First-principles data

At the r2SCAN+rVV10 level, Sc3TeI7 (P3m1) shows a D_calc of 4.80 g/cm3, an energy relative to competing phases of 13 meV per atom and a crystal binding energy relative to isolated atoms of 3.73 eV/atom.
According to the bands' velocities (r2SCAN, with PBEsol's spin-orbit correction), HfPd5 (Cmmm) has a ħω_p (r2SCAN, incl. any SOC correction) of 4.15 eV.
At the DFT (r2SCAN) level, AcRh2Sn2 (P4/nmm) shows a ΔE_f of -0.80 eV/atom.
Experiment gives CaAl2O4 (P21/c) a size of the birefringence of 0.02 (single crystal, at 589 nm) and a refractive index of 1.643 (at 589 nm, single value). At the r2SCAN, of the electrons alone, at long wavelengths level, CaAl2O4 (P21) shows a double refraction of 0.014 and a refraction index of 1.669.
According to MPB, on r2SCAN with the gap of HSE06, rhombohedral La3BiO6 (No. 148) (gap: own, wavelength: 532, height: 106) has a smallest centre-to-centre separation of a waveguide pair at λ = 532 nm of 824 nm.
At the DFT (r2SCAN) level, CuGa5Te8 (P-42m) shows a ΔE_f of -0.38 eV/atom.
At the DFT (r2SCAN) level, In2GeTe (I-42d) shows a shear modulus of 21 GPa and a Young's modulus E of 54 GPa.
According to r2SCAN+rVV10, rhombohedral Ti4MoC4N (No. 166) has a ΔE_f of -1.04 eV/atom.
According to the Boltzmann equation for a metal (on r2SCAN's electron-phonon coupling, with PBEsol's spin-orbit correction), hexagonal Th3Ru2Al4 (No. 174) has an electron λ_mfp (300 K, r2SCAN, any SOC correction applied) of 2.7 nm, an intrinsic (phonon-limited) resistivity ρ at 300 K of 109.44 micro-ohm cm, a line resistivity at 8 nm linewidth and 300 K (square cross-section, r2SCAN with any spin-orbit coupling correction) of 111.2 micro-ohm cm, a r2SCAN Drude scattering time τ of electrons at 300 K, including any SOC correction of 8.7 fs, a r2SCAN electrical resistivity anisotropy ratio (max/min, including any SOC correction) of 2.30 and a minimum over directions of the phonon-limited resistivity ρ at 300 K (r2SCAN, with SOC correction if any) of 88.84 micro-ohm cm.
According to Boltzmann equation in r2SCAN+rVV10, cubic ScRhTe (No. 216) has a Wigner coherence term as a fraction of the total lattice thermal conductivity at 300 K (r2SCAN, Boltzmann transport) of 0.00 %, a lattice thermal conductivity anisotropy ratio κ_max/κ_min at 300 K (BTE, r2SCAN) of 1.00, a worst-direction phonon thermal conductivity k_ph at 300 K (Boltzmann transport, r2SCAN) of 14.41 W m-1 K-1, a mean relative spectral width of the phonon modes at 300 K from Boltzmann transport theory at the r²SCAN level of 0.50 % and an isotropically averaged lattice contribution to the thermal conductivity at 300 K (vdW-corrected r2SCAN) of 14.41 W m-1 K-1.
According to DFT (r2SCAN), orthorhombic Pd5Zn2P (No. 26) (ISPIN = 1) has a volume per atom of 14.3 Å³/atom.
At the hybrid DFT (HSE06) level, Cs2SnTe4 (Pnma) shows a calculated VBM–CBM gap of 1.20 eV.
At the r2SCAN+rVV10 level, trigonal Sc6O (No. 162) shows an intermediate-to-maximum principal plasma frequency ratio of 0.83, a solar absorptance of a flat surface of 48 %, a daylight transmittance at a film thickness of 10 nm of 27 %, a −ε_1/ε_2 at 633 nm of 0.00, a reflectivity at 633 nm of 50 % and a reflectance difference between polarizations at 633 nm of 3 points.
According to G0W0 from r2SCAN (with r2SCAN's spin-orbit coupling added), triclinic Ta2Sb4O11 (No. 2) has a calculated smallest direct gap from G0W0 with spin-orbit coupling of 4.35 eV and a calculated E_g,dir − E_g (G0W0+SOC) of 0.00 eV.
According to DFT (PBEsol), the (010) surface of Nb5Ge4 (Pnma) has a specific surface energy of 1.76 J m-2.
According to HSE06+D3, orthorhombic Pb2Sb2S5 (No. 62) has a net spin moment of 0.00 μB per atom.
According to a fit to the RPA's screening (on r2SCAN's bands), zincblende zinc telluride has a reciprocal screening length of 1.17 Å⁻¹.
According to DFT (r2SCAN), the (112) surface plane of orthorhombic SrCa2Zn4 (No. 71) has a specific surface energy of 0.66 J m-2.
At the DFT (r2SCAN) level, the (100) surface plane of orthorhombic TiRhSi (No. 62) shows a specific surface energy of 2.45 J m-2.
According to phonons at Γ and the response to a field (r2SCAN), CuPN2 (I-42d) has a static dielectric constant used in AMSET of 10.3 and a ħω_po of 94 meV.
At the DFT (r2SCAN) level, cubic scandium hexaboride (No. 221) shows a net spin moment of 0.00 μB per atom.
According to PBE0, YCu2ScTe4 (P2/m) has a volume per atom of 27.6 Å³/atom.
According to hybrid DFT (HSE06), tetragonal CuAl5Te8 (No. 111) has a calculated VBM–CBM gap of 1.61 eV.
According to DFT (r2SCAN), the (100) surface plane of orthorhombic BaMg5Au3 (No. 63) has a specific surface energy of 0.80 J m-2.
At the phonons at Γ and the response to a field (r2SCAN+rVV10) level, chalcopyrite CdSiSb2 shows a static dielectric constant used in AMSET of 16.0 and a ħω_po of 18 meV.
According to r2SCAN+rVV10, Ca3CdTe4 (P-43m) (remark: without LO-TO splitting) has a maximum zone-center phonon frequency (no LO-TO splitting) of 201 1/cm.
At the Meep, on r2SCAN level, orthorhombic ZrAu (No. 63) shows a WGP extinction ratio at λ = 365 nm of 24.9 dB and a transmittance of the wire-grid polarizer at 365 nm of 65 %.
At the isotropic Eliashberg theory in r2SCAN level, Nd3B2N3 (Cmmm) shows an isotropic Eliashberg T_c of 9.4 K.
At the DFT (r2SCAN) level, the (01-12) surface plane of rhombohedral Ba3W2O9 (No. 167) shows a specific surface energy of 0.45 J m-2.
As measured, TlScS2 (P63/mmc) has a band gap of 1.51 eV (optical). At the hybrid DFT (HSE06) level, hexagonal TlScS2 (No. 194) shows a calculated VBM–CBM gap of 1.44 eV.
According to r2SCAN+rVV10, chalcopyrite MgSiAs2 (I-42d) has an incompressibility of 67 GPa.
At the r2SCAN+rVV10 level, the (0001) surface plane of hexagonal NdHBr2 (No. 194) shows a specific surface energy of 0.11 J m-2.